Calculated properties

Crystal	Space group	System	Functional	Remark	Computed direct gap E_g,dir [eV]	lab value
CdSn₂CaO₄	Pm	-	HSE06@PBE	-	2.109	-
SnHf₂Sr₃O₉	P4/mmm	-	HSE06	-	5.053	-
ordered Si₀.₃₇₅Ge₀.₆₂₅	Cm	-	GFN1-xTB (tight binding)	doubtful: the gap is so narrow that the bands may be crossed or inverted	0.118	-
ZnNaHCl₂	Pmmm	under 5 GPa	PBE	-	3.440	-
wurtzite zinc oxide	P6₃mc	-3% (0001) biaxial strain	B3LYP	-	2.865	unstrained ZnO (P63mc): band gap = 3.44 eV
Pb₂ZrTiO₆ (PZT 50/50)	R3m	-	GW (G0W0 from PBE)	-	3.880	-
Al₄GaInSb₆	P3m1	-	PBEsol	-	0.247	-
27R-silicon carbide	R3m	+0.5% (0001) biaxial strain	GFN1-xTB (tight binding)	-	3.119	unstrained SiC (cubic, F-43m): smallest direct gap = 6.0 eV (300 K)
h-boron nitride	P6₃/mmc	-	LDA	-	3.433	BN (hexagonal (h-BN), P63/mmc): smallest direct gap = 6.4 eV (film, 300 K, photocurrent spectroscopy)
BiSbSe3	-	sheet	HSE06	-	1.507	-
ScNbO₄ (scandium niobate)	P4̄m2	-	PBE	-	2.248	ScNbO4 (P2/c): optical gap = 4.8 eV (from a fit with excitons, not a Tauc plot, at room temperature, by diffuse reflectance, on a powder)
Ga₂InP₃	Imm2	under 8 GPa	HSE06@PBE	-	2.351	-
fluorite hafnium oxide	-	-	GW (G0W0 from PBE)	-	5.258	HfO2 (phase not stated): smallest direct gap = 5.9 eV
Rb3Cl2Br	P-6m2	-	HSE06@PBE	-	5.352	-
Ga₂B₂AsSb₃	Pm	-	PBE	doubtful: the gap is so narrow that the bands may be crossed or inverted	0.101	-
CuLi₃O₃	P4₂/mnm	-	B3LYP	-	3.210	-